{"compound": "CaLiSb2", "space_group": "I4/mmm", "system": "at the lattice parameters of CaMgSb2", "method": "HSE06", "computed band gap E_g [eV]": 0.0}
{"compound": "Cd7HgSeTe7", "space_group": "R3m", "method": "HSE06", "computed band gap E_g [eV]": 0.9}
{"compound": "Al8Sn", "space_group": "I4/mmm", "method": "PET-MAD-S 1.6 (machine-learned potential)", "Hill shear modulus [GPa]": 23.87, "VRH Young's modulus [GPa]": 65.21, "elastic constant C11 [GPa]": 111.3, "elastic constant C12 [GPa]": 64.86, "elastic constant C13 [GPa]": 67.16, "elastic constant C33 [GPa]": 109.8}
{"compound": "rocksalt TaC", "space_group": "Fm-3m", "system": "biaxially strained by -1.2% in the (111) plane", "method": "MS-B86bl", "atomic volume [A^3/atom]": 11, "expt.": "unstrained TaC (Fm-3m): volume = 11.04 Å³/atom (diffraction)"}
{"compound": "Cs2AgAuS2", "space_group": "P-6m2", "method": "PBEsol", "minimum optical phonon frequency ω_min at the Γ point (imaginary modes negative) [cm^-1]": 36.60}
{"compound": "ordered Cd0.75Hg0.25Se", "space_group": "Pm", "method": "r2SCAN", "atomic volume [A^3/atom]": 29}
{"compound": "LaMnGe", "space_group": "P4/nmm", "system": "under uniaxial strain of +1% in the [001] direction", "method": "PBEsol", "net magnetic moment μ [μ_B/atom]": 0.6}
{"compound": "Sc6PAs5", "space_group": "C2/m", "method": "PBEsol", "formation enthalpy [eV atom⁻¹]": -1.4}
{"compound": "CrAs2", "space_group": "Pnnm", "system": "spins parallel", "method": "vdW-DF-cx", "atomic volume [A^3/atom]": 17}
{"compound": "Ge6S2SeTe3", "space_group": "C2/m", "method": "PET-OMat-S (machine-learned potential)", "minimum optical phonon frequency ω_min at the Γ point (imaginary modes negative) [cm^-1]": -114.2}
{"compound": "CTe2", "space_group": "Cmce", "method": "LDA", "computed smallest valence-to-conduction band gap at the same k-point [eV]": 0.820}
{"compound": "c-In2O3", "system": "(111)-plane biaxial strain: +1.5%, cell clamped out of plane", "method": "HSE06", "computed smallest valence-to-conduction band gap at the same k-point [eV]": 2.380, "expt.": "unstrained In2O3 (cubic, Ia-3): band gap = 2.8 eV (direct)"}
{"compound": "Nb2Ru", "space_group": "I4/mcm", "method": "r2SCAN", "atomic volume [A^3/atom]": 17}
{"compound": "CsCl-type ScAg", "method": "SCAN", "density of electronic states g(E) within roughly 0.2 eV on either side of the Fermi level [states/eV per atom]": 0.653, "mean Fermi velocity ⟨v_F⟩ [10⁵ m/s]": 5.778}
{"compound": "ScInGaCrO6", "space_group": "R3", "method": "PBEsol+DMFT", "largest long-lived d-shell local moment in the paramagnetic state [Bohr magnetons]": 2.936, "largest instantaneous d-shell magnetic moment [Bohr magnetons]": 3.065}
{"compound": "CoPt2Ni3Si6", "space_group": "P4mm", "system": "under uniaxial strain of -0.5% in the [110] direction", "method": "PBEsol", "atomic volume [A^3/atom]": 12}